DFT results

Crystal  Symmetry  System  Functional  Remark  Result  experiment
ordered InP0.25As0.75  Cm, monoclinic  -  SevenNet-0 (machine-learned potential)  -  volume 28.7 Å³ per atom  -
MgZn2O3  P3m1, trigonal  +1.5% (0001) biaxial strain  vdW-DF-cx  -  lowest optical phonon at the zone centre (negative if imaginary) 80.12 cm⁻¹  -
AuScO2  P63/mmc, hexagonal  -  PBEsol  doubtful  mean electron effective mass 0.62 electron masses  -
polar orthorhombic zirconium(IV) oxide  -  ε_biax = +1% in the (001) plane, all other strains zero  PBEsol  without LO-TO splitting  highest zone-center phonon frequency 695 cm⁻¹  unstrained ZrO2 (monoclinic, P21/c): highest zone-centre phonon = 753 cm⁻¹ (powder, Raman spectroscopy)
CuMnSb  I-4m2, tetragonal  -  PBEsol  -  density of states within about 0.4 eV of the Fermi level 0.402 states/eV per atom; largest spin moment on one atom 3.728 μB  CuMnSb (F-43m): ordered moment = 3.4 μB (for Mn, 10 K, time-of-flight neutron powder diffraction refinement)
ordered Hf0.25Ti0.75O2  Cmmm, orthorhombic  ε_[100] = +2%, uniaxial  PBE  -  theoretical smallest direct gap 2.053 eV  -
Ag2NiSn  P4/nmm, tetragonal  +3% (110) biaxial strain  PBE  -  density of states within about 0.2 eV of the Fermi level 0.535 states/eV per atom; mean in-plane stress, positive in tension 2.894 GPa  -
MgGeSi2O7  C2, monoclinic  -  MACE-MPA-0 (machine-learned potential)  -  lowest optical phonon at the zone centre (negative if imaginary) -92.21 cm⁻¹  -
Mo7RuN8  P-3m1  -1.5% biaxial strain in the (0001) plane  PBEsol  -  lattice constant a 2.788 Å; lattice constant c 22.72 Å; density 9.604 g/cm³; mean distance to the nearest neighbour 2.125 Å; shortest distance from Ru to its first shell of neighbours 2.195 Å; longest distance from Ru to its first shell of neighbours 2.195 Å  -
Ti2NbAlC2  P3m1, trigonal  under an applied pressure of 3 GPa  SevenNet-0 (machine-learned potential)  -  volume 12.9 Å³ per atom  -
TiWZn6  P4/mmm  +3% biaxial strain in the (001) plane, other dimensions held  PBE  -  density of states within about 0.2 eV of the Fermi level 0.381 states/eV per atom  -
Pb2SnTiO6  P4/mmm  at 9 GPa  HSE06  -  theoretical smallest direct gap 3.017 eV  -
WSeTe  -  two-dimensional crystal, ε_biax = +2% in plane  PBE0@PBE  doubtful  electron affinity 3.43 eV  -
Ta2CrC3  Immm  +2% biaxial strain in the (001) plane  revPBE  -  density of states within about 0.2 eV of the Fermi level 0.321 states/eV per atom; spin polarisation near the Fermi level 8.14 %; largest spin moment on one atom 2.074 μB  -
Hg3SSeTe  Imm2, orthorhombic  -  revPBE  -  density of states within about 0.2 eV of the Fermi level 0.413 states/eV per atom  -
Co2NiAl6  P-3m1, trigonal  -  PET-OMat-S (machine-learned potential)  -  bulk modulus 112 GPa  -
ordered MgS0.5Se0.5  P-4m2, tetragonal  -  PBEsol  -  theoretical smallest direct gap 2.707 eV  -
TaPtS2Se2  P-3m1, trigonal  -0.5% (0001) biaxial strain  PBE+D3(BJ)  -  strain normal to the (0001) plane 0.497 %  -
ordered Si0.5Ge0.5  Cm, monoclinic  shear strain of +1.5% between the [010] and [001] directions  GFN1-xTB (tight binding)  -  energy relative to the unstrained cell 0.577 meV/atom; shear stress 0.533 GPa  -
ordered SrZr0.5Ti0.5O3  Pmm2, orthorhombic  -  r2SCAN  doubtful  hole mass (harmonic mean over directions) 1.374 m_e  -
iron monoaluminide  Pm-3m, cubic  -  PBE  without LO-TO splitting  highest zone-center phonon frequency 346 cm⁻¹  -
NbSbI  R3m, rhombohedral  -  r2SCAN  doubtful: it includes the strain energy of another functional's geometry  formation energy -0.05 eV per atom  -
GaAl4P4As  R3m  at 4 GPa  PBEsol  -  hole mass (harmonic mean over directions) 0.334 m_e  -
alpha-titanium  -  under an applied pressure of 12 GPa  GFN1-xTB (tight binding)  -  volume 17.1 Å³ per atom  Ti (P63/mmc) at ambient pressure: volume = 17.66 Å³/atom (diffraction)